PET-OMat-S (machine-learned potential) gives As1 Bi1 Cs4 P2 Sr4 (I4mm) an average volume per atom of 43.4 Å^3/atom.
DD-RSH-CAM predicts that NaLiIn2Se4 (I-4) (on the lattice of NaLiGa2Se4) has a calculated VBM–CBM gap of 3.25 eV.
PET-OMAD-S (machine-learned potential) gives the V-Rh-Ir compound VRh2Ir (P4/mmm) a wavenumber of the lowest-lying optical phonon at the Brillouin zone centre (negative if imaginary) of 128.8 cm^-1.
DFT (r2SCAN) gives calcium dioxide (C2/c) (uniaxial [010] strain of +3%, laterally clamped) a mean nearest-neighbor separation of 1.796 Å, a shortest O–X distance (X in the first shell) of 1.493 Å and a distance from O to its farthest first-shell neighbor of 1.493 Å.
HSE06+D3(BJ) gives Ti2TeSe5 (Pm) an electronic density of states near the Fermi level (within about 0.4 eV) of 0.125 states/eV per atom and a mixing energy relative to TiSe3 and TiTe3 in the P21/m structure of 11.64 meV/atom.
HISS+SOC gives Pd1 Se3 Te2 (Pm) (remark: doubtful: the cell and its end members may not have kept one structure) a mixing energy relative to PdTe5 and PdSe5 in the P2/m structure of -48.95 meV/atom.
hybrid DFT (HSE06) gives ZrAs (R3m) a calculated VBM–CBM gap of 0.00 eV. When ZrAs (P63/mmc) is measured, the band gap is 0 eV (metallic, no gap).
MS1 gives the strontium manganese oxide Sr2MnO3 (Immm) (-0.5% [010] uniaxial strain) a calculated VBM–CBM gap of 0.00 eV.
r2SCANh gives the scandium gold sulfide ScAuS2 (P3m1) a calculated VBM–CBM gap of 2.16 eV.
DFT-PBEsol gives the calcium platinum hydride Ca2PtH4 (I4/mmm) (remark: doubtful: the k-mesh, or the interpolation on it, may be too coarse) a static dielectric constant κ of 45.6.
hybrid DFT (HSE06) gives stannic sulfide (R-3m) a calculated direct band gap of 2.182 eV. Experiment gives SnS2 (P-3m1) a smallest direct gap of 2.88 eV (optical measurement).
DFT (r2SCAN) gives MgNbOsGa (F-43m) a ΔH_f of -0.29 eV atom⁻¹.
SG4 gives zinc-blende aluminium arsenide (biaxially strained by +1.5% in the (001) plane) an E(ε) − E(0) of 3.196 meV/atom and an average in-plane stress (σ_xx + σ_yy)/2 (tensile > 0) of 1.501 GPa.
DFT (r2SCAN) predicts that S1 Sc3 Se2 (Immm) has an average volume per atom of 19.5 Å^3/atom.
DFT-PBEsol gives cubic boron monoarsenide (F-43m) a mean phonon thermal conductivity κ_ph at a temperature of 300 K of 1266 W m⁻¹ K⁻¹ and a mean phonon thermal conductivity κ_ph at 300 K, excluding phonon-isotope scattering of 1466 W m⁻¹ K⁻¹. As measured, it has a thermal conductivity of 1180 W/(m K) (zincblende, single crystal, 298 K, isotopically pure 11B, highest of many spots, time-domain thermoreflectance).
DFT-PBEsol gives H1 I2 Rb1 (I4/mcm) a bulk modulus K of 10 GPa.